DFT (PBEsol) predicts that GaAlBi2 [P3m1] has a volume of 31.9 Å³/atom. DFT-LDA predicts that Ge3SiO8 [R-3] has a volume of 8.2 Å³/atom. In the lab, unstrained YH3 (P-3c1) shows a volume of 9.57 Å³/atom (diffraction). r2SCAN meta-GGA gives cubic yttrium trihydride ((001) plane strained biaxially by -1.2%) a volume of 8.6 Å³/atom. DFT-LDA gives Sr2PdZnO4 [P4/mmm] a volume of 16.3 Å³/atom. DFT (PBE) predicts that BaFeCoAs2 [I-4m2] ((100) plane strained biaxially by -2.4%) has a volume of 19.2 Å³/atom. GFN1-xTB (tight binding) predicts that Al3P2As [I-4m2] has a volume of 21.5 Å³/atom. LAK predicts that PbTi2SiO6 [P4mm] has a volume of 14.1 Å³/atom. PET-OMat-S (machine-learned potential) predicts that GaBP2 [P3m1] ((0001) plane strained biaxially by +1%) has a volume of 16.3 Å³/atom. DFT (PBE) gives VMn5As4 [Cmc21] a volume of 14.6 Å³/atom. Experiment gives ZrZn (Pm-3m) a volume of 18.56 Å³/atom (diffraction). DFT (PBEsol) gives B2 ZrZn a volume of 17.9 Å³/atom. rev-vdW-DF2 predicts that CdZnSSe [R3m] has a volume of 24.3 Å³/atom. DFT (PBE) predicts that Au2VCS [P-6m2] has a volume of 17.2 Å³/atom. Measurements on unstrained SiC (P3m1) find a volume of 10.33 Å³/atom (diffraction). Vashishta (force field) predicts that 21R-silicon carbide [R3m] ((0001) plane strained biaxially by +1.6%) has a volume of 10.5 Å³/atom. Experimentally, PbZrO3 (Pbam) has a volume of 14.25 Å³/atom (300 K, diffraction). DFT (PBEsol) predicts that lead zirconate [Pnma] has a volume of 13.9 Å³/atom. PET-OMat-S (machine-learned potential) predicts that Ag3CuAu2Sn2 [Amm2] has a volume of 18.7 Å³/atom. In experiments on unstrained BN (F-43m), the volume is 5.91 Å³/atom (diffraction). DFT (PBEsol) predicts that w-BN [P63mc] (+2% uniaxial strain along [11-20]) has a volume of 6.0 Å³/atom.